Calculated properties

BiPb2TaO6 (Pmm2, No. 25) by mBJ -> calculated smallest direct gap 2.719 eV
Mn6IrPtN2 (P4/mmm, No. 123) by LAK -> magnetic moment per atom 2.2 Bohr magnetons per atom
EuGa4 (I4/mmm), +4.5% biaxial strain in the (001) plane, other dimensions held by LDA (VWN) (remark: doubtful) -> DOS near EF (about ±0.2 eV) 0.437 states/eV per atom, spin polarization P close to the Fermi level 26.82 %
CaCH2O3Cl (C2/m), -1.5% biaxial strain in the (001) plane by HSE06@PBE -> calculated band gap 5.2 eV
TaTiSi2 (Cmmm, No. 65), -2% equibiaxial strain in (001) by PET-OMat-S (machine-learned potential) (remark: without LO-TO splitting) -> ω_max(Γ) 379 cm^-1
PbCdSSe (P63mc, No. 186), -0.75% uniaxial strain parallel to [0001] by hybrid DFT (HSE06) -> calculated smallest direct gap 1.942 eV
La4FeRu3Si4 (I-42m, No. 121) by DFT-PBEsol -> ΔEf -0.7 eV/atom
Fe2CoPd2Ni3 (Pmm2, No. 25) by DFT (LDA) -> DOS near EF (about ±0.2 eV) 0.794 states/eV per atom, spin polarization P close to the Fermi level -62.85 %, largest local spin magnetic moment μ_spin 2.914 μB
ZrSnSe4 (P-3m1) by r²SCAN+rVV10 -> ΔEf -1.0 eV/atom
Ru2GeSi (P4/mmm, No. 123), at 8 GPa by BLYP -> V/N 14 Å3/atom
SnSiO4 (Pc) by DFT (r2SCAN) -> calculated smallest direct gap 3.972 eV
IrCu (P-6m2, No. 187), (0001)-plane biaxial strain: +2.25%, cell clamped out of plane by PET-OMat-S (machine-learned potential) -> lowest optical-branch frequency at the BZ center (negative for an imaginary mode) 91.08 cm^-1
ilmenite cadmium titanate by DFT (LDA) -> calculated band gap 2.9 eV [expt.: CdTiO3 (R-3): band gap 4.0 eV (film, 151.04 nm, UV-Vis transmission)]
VOF3 (Pnc2), +1.5% biaxial strain in the (100) plane, other dimensions held by PBE+D3(BJ) -> elastic strain energy -0.474 meV/atom, average in-plane stress (tensile positive) 0.309 GPa
ZnSnO2 (P4mm) by vdW-DF-cx -> hole effective mass mh* harmonically averaged over directions 1.190 m_0, elastic stiffness constant C11 84.14 GPa, elastic stiffness constant C12 79.41 GPa, elastic stiffness constant C13 2.66 GPa, elastic stiffness constant C33 7.70 GPa
NbWCrSi6 (I4mm) by DFT-PBE -> V/N 13 Å3/atom